{"compound": "stannite-type copper zinc tin sulfide", "system": "+1.6% uniaxial strain along [001]", "method": "HSE06", "calculated band gap [eV]": 1.19}
{"compound": "gold indium selenide AuInSe2", "space_group": "P3m1, no. 156", "method": "AM05", "V/N [Å^3/atom]": 28.0}
{"compound": "marcasite-type FeSe2", "space_group": "Pnnm", "system": "-1.2% uniaxial strain along [010]", "method": "PBEsol", "remark": "doubtful", "V/N [Å^3/atom]": 15.9, "measured": "unstrained FeSe2 (Pnnm): volume 16.58 Å³/atom (diffraction)"}
{"compound": "magnesium iodide", "system": "sheet", "method": "PBEsol", "E_vac − E_CBM [eV]": 2.73}
{"compound": "lanthanum chromium nickel oxide La2CrNiO6", "space_group": "Fm-3m, no. 225", "method": "r²SCAN", "formation energy per atom [eV per atom]": -2.82}
{"compound": "scacchite (manganese dichloride)", "space_group": "R-3m, no. 166", "method": "mBJ", "remark": "not the ground state", "magnetic moment [μB/atom]": 1.67}
{"compound": "strontium lead titanium oxide SrPbTi2O6", "space_group": "I-42m, no. 121", "method": "PBE", "lattice parameter a [angstrom]": 5.586, "lattice parameter c [angstrom]": 7.927, "calculated density [g/cm^3]": 6.533, "avg. NN distance r_NN [angstrom]": 2.124, "minimum first-shell distance around Ti [angstrom]": 1.980, "longest Ti bond length in the first coordination shell [angstrom]": 1.982}
{"compound": "ordered Ge1.5Si1.5N4", "space_group": "C2, no. 5", "system": "-3% biaxial strain in the (100) plane, other dimensions held", "method": "MACE-MPA-0+D3(BJ) (machine-learned potential)", "total energy per atom referenced to zero strain [meV atom⁻¹]": 29.08, "direction-averaged in-plane stress σ_ip (positive for tension) [GPa]": -15.15}
{"compound": "ordered AlP0.6As0.4", "space_group": "R3m, no. 160", "method": "HSE06", "calculated band gap [eV]": 2.07}
{"compound": "copper aluminum gallium oxide Cu2AlGaO4", "space_group": "Imm2, no. 44", "system": "-1% biaxial strain in the (001) plane", "method": "PBEsol", "calculated band gap [eV]": 1.56, "measured": "unstrained CuAl0.5Ga0.5O2 (alloy, R-3m): band gap 2.84 eV (optical absorption)"}
{"compound": "Ge2SnTe3", "space_group": "P4/mmm, no. 123", "method": "PBEsol", "V/N [Å^3/atom]": 27.7}
{"compound": "sodium platinum oxide Na2PtO6", "space_group": "R-3, no. 148", "system": "at 3 GPa", "method": "HSE06@PBE", "calculated smallest direct gap [eV]": 3.374}
{"compound": "Janus SSeSn", "system": "P3m1 order with 50% unlike pairs", "method": "LDA (VWN)", "calculated band gap [eV]": 0.59, "measured": "SSeSn (alloy, P-3m1): band gap 1.59 eV (nanostructure, diffuse reflectance)"}
{"compound": "zinc-blende cuprous chloride", "system": "-2% uniaxial strain along [001]", "method": "PBE+D4", "total energy per atom referenced to zero strain [meV atom⁻¹]": 0.301, "longitudinal stress in uniaxial tension (+) or compression (−) [GPa]": -0.235}
{"compound": "Al7As5P2", "space_group": "R3m, no. 160", "method": "LDA", "electron band mass [mₑ]": 0.36}
{"compound": "V4NbN5", "space_group": "R-3m", "method": "r²SCAN", "V/N [Å^3/atom]": 9.0}
{"compound": "magnesium copper sulfide MgCu5S6", "space_group": "Cm, no. 8", "method": "PET-OMat-S (machine-learned potential)", "polycrystalline shear modulus in the Voigt-Reuss-Hill approximation [GPa]": 13.89, "E_Hill [GPa]": 39.24}
{"compound": "Ru5Cu2Al3", "space_group": "P2/m", "system": "at 20 GPa", "method": "rSCAN", "density of states N(E) averaged over approximately E_F ± 0.2 eV [states/eV per atom]": 0.887}
{"compound": "InAlP2", "space_group": "P3m1", "method": "r²SCAN", "V/N [Å^3/atom]": 23.0}
{"compound": "tin titanium sulfide SnTiS4", "space_group": "P-3m1, no. 164", "method": "PET-OMAD-S+D3(BJ) (machine-learned potential)", "formation energy per atom [eV per atom]": -1.00}
{"compound": "scandium vanadium arsenide ScVAs2", "space_group": "R-3m, no. 166", "system": "+1.6% biaxial strain in the (0001) plane, other dimensions held", "method": "PBEsol", "calculated band gap [eV]": 0.00}
{"compound": "α-MnTe", "space_group": "P63/mmc", "system": "-1% biaxial strain in the (0001) plane", "method": "PBE", "Fermi-surface average of v_F [10⁵ m/s]": 3.103, "largest on-site spin moment [Bohr magnetons]": 3.836, "total energy per atom referenced to zero strain [meV atom⁻¹]": 1.455, "direction-averaged in-plane stress σ_ip (positive for tension) [GPa]": -0.747, "measured": "unstrained MnTe (NiAs type, P63/mmc): ordered moment 5 μB (for Mn)"}
{"compound": "C2SiZr", "space_group": "P3m1, no. 156", "method": "PET-MAD-S 1.6 (machine-learned potential)", "elastic constant C44 [GPa]": 49.47, "Poisson's ratio ν_H in the Hill approximation": 0.291}
{"compound": "hexagonal close-packed niobium metal", "method": "PET-MAD-S 1.6 (machine-learned potential)", "ΔE vs. BCC [meV atom⁻¹]": 308.7}
{"compound": "lithium selenogallate", "space_group": "Ima2, no. 46", "method": "SevenNet-l3i5 (machine-learned potential)", "bulk modulus B_0 [GPa]": 33}
{"compound": "Pt2Ge", "space_group": "Pnma", "method": "PBE", "calculated density [g/cm^3]": 16.09, "avg. NN distance r_NN [angstrom]": 2.478, "lattice parameter a [angstrom]": 6.751, "cell length b [angstrom]": 3.478, "lattice parameter c [angstrom]": 8.134, "average distance from the Pt site to its 13 nearest neighbors [angstrom]": 2.937}
{"compound": "high tridymite (silicon dioxide)", "system": "+1.2% uniaxial strain along [11-20]", "method": "PBEsol", "remark": "doubtful", "hole effective mass (harmonic mean over directions) [mₑ]": 1.628}
{"compound": "barium lanthanum silver sulfide Ba2LaAg5S6", "space_group": "C2/m, no. 12", "method": "MS2", "hole effective mass (harmonic mean over directions) [mₑ]": 0.863}
{"compound": "scandium indium gallium nitride ScIn2GaN4", "space_group": "Cm, no. 8", "method": "PBEsol", "remark": "doubtful", "hole effective mass (harmonic mean over directions) [mₑ]": 1.220}
{"compound": "ordered In0.75Ga0.25P", "space_group": "P-4m2, no. 115", "system": "-0.8% biaxial strain in the (001) plane", "method": "PBE+D3(BJ)+SOC", "calculated band gap [eV]": 0.71, "measured": "In0.75Ga0.25P (P63mc): band gap 1.6 eV (nanostructure, 10 K, photoluminescence assigned to band-to-band emission)"}
{"compound": "zinc-blende copper(II) oxide", "method": "LDA", "density of states N(E) averaged over approximately E_F ± 0.2 eV [states/eV per atom]": 1.091, "Fermi-surface average of v_F [10⁵ m/s]": 2.946, "polycrystalline shear modulus in the Voigt-Reuss-Hill approximation [GPa]": 19.29, "E_Hill [GPa]": 55.85, "elastic constant C11 [GPa]": 187.9, "elastic constant C12 [GPa]": 173.7, "measured": "CuO (C2/c): shear modulus 47 GPa (polycrystal, measured elastic data extrapolated to full density), Young's modulus 125 GPa (polycrystal, measured elastic data extrapolated to full density)"}
{"compound": "titanium niobium nitride TiNbN2", "space_group": "P-6m2, no. 187", "method": "PET-OMAD-S (machine-learned potential)", "elastic constant C44 [GPa]": 120.3}